DFT results

| Compound | Space group | Case | Theory | Remark | Theoretical band gap [eV] | experiment |
|---|---|---|---|---|---|---|
| Ga₃Al₂PSb₂As₂ | Cm | - | HSE06@PBE | - | 1.0 | - |
| (0001) Mo₃Sn surface | P6₃/mmc | 4.7 Å thick layer | PBEsol | - | 0.0 | - |
| BaSr4 | R-3m | (10-11) surface, 10.9 Å film | PBEsol | - | 0.0 | - |
| rosiaite-type CaSb₂O₆ | - | - | PBE | - | 2.8 | band gap 3.6 eV (layered structure) |
| BN | Fmm2 | sheet, 5 layers | HSE06@PBE | - | 5.6 | BN (hexagonal, P63/mmc): band gap 5.9 eV (monolayer, 298 K, approximate value) |
| (100) Sc₃InN₄ surface | I4/mmm | 6.8 Å thick layer | PBEsol | - | 1.3 | - |
| (010) AlBN₂ surface | Cm | 5.3 Å thick layer | HSE06@PBE | - | 3.2 | - |
| ZnCdSe₂ | P4̄m2 | - | PBE+D3(BJ) | - | 1.0 | ZnCdSe2 (alloy, F-43m): band gap 2.1 eV (experimental value quoted from Adachi's 2009 compilation) |
| Sb₃GaSe₄Te₂ | Cm | 2D sheet, 1-layer slab | LDA | doubtful: the gap is so narrow that the bands may be crossed or inverted | 0.0 | - |
| GaAl5Sb5As | Pmm2 | - | LAK | - | 1.3 | - |
| (101̄0) In surface | P6₃/mmc | 8.7 Å thick layer | revPBE+D3(BJ) | - | 0.0 | bulk In (I4/mmm): band gap 0 eV (a metal, no gap) |
| rock-salt MgSe | Fm3̄m | - | GW (G0W0 from PBEsol) | - | 2.8 | MgSe (zinc blende, F-43m): band gap 4.05 eV (300 K) |